Crystal & Symmetry & System & Method & Remark & Result & measured \\
\hline
AlN (aluminum nitride) & - & - & GGA-PBEsol & - & minimum optical phonon frequency ω_min at the Γ point (imaginary modes negative) 235.6 cm-1; average electronic part of the relative permittivity 4.532; n_avg (long-wavelength limit, mean over directions) 2.129; Δn (n_e − n_o) 0.051 & electronic permittivity 4.6, refractive index 2.2 (wurtzite, 300 K) \\
zircon-type ScPO4 & - & -1.5% uniaxial strain along [110] & GGA-PBEsol & - & average volume per atom 10.4 Å^3/atom & unstrained ScPO4 (I41/amd): volume 10.50 Å³/atom (diffraction) \\
NbWCo4 & F-43m & - & GGA-PBEsol & - & magnetic moment per atom 0.18 μB per atom & - \\
monoclinic CdZnW2O8 (cadmium zinc tungsten oxide) & P2 & -2% biaxial strain in the (001) plane & GGA-PBEsol & - & strain energy 6.649 meV atom⁻¹; mean biaxial stress (tension positive) -4.414 GPa & - \\
β-Sn3N4 & P63/m & - & revPBE & - & average volume per atom 17.8 Å^3/atom & - \\
parkerite-type Ni3Bi2S2 & - & - & GGA-PBEsol & doubtful: it includes the strain energy of another functional's geometry & E_form -0.35 eV/atom & - \\
cubic Sn4Ge3C & P-43m & at 4.5 GPa & GFN1-xTB (tight binding) & - & average volume per atom 22.8 Å^3/atom & - \\
trigonal TaTi2C2N & P-3m1 & - & TPSS & doubtful: it includes the strain energy of another functional's geometry & E_form -1.21 eV/atom & - \\
hexagonal ZrTaInC (zirconium tantalum indium carbide) & P-6m2 & - & PET-OMat-S (machine-learned potential) & - & average volume per atom 17.0 Å^3/atom & - \\
Zn2NCl & P3m1 & - & rSCAN & - & theoretical band-gap energy 0.25 eV & Zn2NCl (Pna21): band gap 3.21 eV \\
rock-salt InN & Fm-3m & -2.25% biaxial strain in the (001) plane & GFN1-xTB (tight binding) & - & average volume per atom 13.8 Å^3/atom & unstrained InN (P63mc): volume 15.39 Å³/atom (diffraction) \\
tetragonal Sr2NbSnO6 (strontium niobium tin oxide) & P4/mmm & at 12 GPa & rev-vdW-DF2 & - & average volume per atom 12.9 Å^3/atom & - \\